Simulation summary

ZnSnCl6 (P312); MACE-MPA-0 (machine-learned potential); average volume per atom 24 A^3/atom
TiMo5Al2 (P-4m2); DFT (PBEsol); average volume per atom 15 A^3/atom
TiRuNi3Si3 (Amm2); r2SCAN meta-GGA; average volume per atom 12 A^3/atom
TiSi3O8 (P2/m), +1.5% equibiaxial strain in (001); optB88-vdW; average volume per atom 9 A^3/atom
Si3Al2C2N3 (R3m), at 16 GPa; DFT (PBEsol); average volume per atom 8 A^3/atom
GeSiC (I41md); HSE12; average volume per atom 14 A^3/atom
cubic SrSnO3 (Pm-3m); r2SCAN meta-GGA; average volume per atom 13 A^3/atom; vs experimental value: SrSnO3 (Pnma): volume 13.07 Å³/atom (diffraction)
La4GeAsSe2 (Imma), Imma order with 62% unlike pairs; DFT (PBEsol); average volume per atom 28 A^3/atom
Pb6Sn4Se4TeS5 (Pm); r2SCAN meta-GGA; average volume per atom 28 A^3/atom
RbKSrCr2O8 (R3m), +4.5% equibiaxial strain in (0001); SevenNet-0 (machine-learned potential); average volume per atom 18 A^3/atom
Cr6Al2GaB6 (C2/m); SevenNet-0 (machine-learned potential); average volume per atom 10 A^3/atom
Nb4Mn4Ru4Al3Ga (P-43m); r2SCAN meta-GGA; average volume per atom 14 A^3/atom
Ni2Al3 (P6_3/mmc), at 6 GPa; DFT (PBEsol); average volume per atom 14 A^3/atom
Rb2Hg3Sn2S8 (P-1); PET-MAD-S 1.6 (machine-learned potential); average volume per atom 29 A^3/atom
Cr3Sn (Pm-3n); r2SCAN+rVV10; average volume per atom 13 A^3/atom
Hf3Co6B3Si2Ge (Fmm2), -0.75% equibiaxial strain in (001); PET-MAD-S 1.6 (machine-learned potential); average volume per atom 12 A^3/atom
Ni3Cu7 (C2/m); PET-OMat-S (machine-learned potential); average volume per atom 11 A^3/atom
Rb3CoH6 (Fm-3m); HSEsol; average volume per atom 15 A^3/atom
BeHg4Te5 (I-4); r2SCAN meta-GGA; average volume per atom 32 A^3/atom
C24H12B2N4S4 (P-1), at 0.5 GPa; r2SCAN+D3(BJ); average volume per atom 12 A^3/atom; vs experimental value: C24H12B2N4S4 (P-1) at ambient pressure: volume 12.65 Å³/atom (173 K, diffraction)
CoAg8 (I4/mmm); PET-OMat-S (machine-learned potential); average volume per atom 17 A^3/atom
Sr3LaAg4 (R-3m); r2SCAN meta-GGA; average volume per atom 29 A^3/atom
Ti2AlO (P63/mmc); WC; average volume per atom 13 A^3/atom
BaCoC2O6 (R-3m); DFT (PBEsol); average volume per atom 12 A^3/atom
Cd2Pb3S3Se2 (Imm2); PET-OMat-S (machine-learned potential); average volume per atom 26 A^3/atom
HfZrSe10 (Amm2), -2.4% biaxial strain in the (001) plane; optPBE-vdW; average volume per atom 26 A^3/atom
TiNb2AlC2 (P63/mmc); r2SCAN+SOC; average volume per atom 13 A^3/atom
NiCuIn2 (P-6m2); HSE06 hybrid DFT; average volume per atom 17 A^3/atom
GdNbS4 (C2/c); SevenNet-l3i5 (machine-learned potential); average volume per atom 22 A^3/atom
TiNi5 (Cmmm), -1.5% equibiaxial strain in (001); HSE06 hybrid DFT; average volume per atom 11 A^3/atom
InAl4BAs6 (Cm); PET-MAD-S 1.6 (machine-learned potential); average volume per atom 22 A^3/atom
Ti4Co2CuIn4 (P2/m); BEEF-vdW; average volume per atom 18 A^3/atom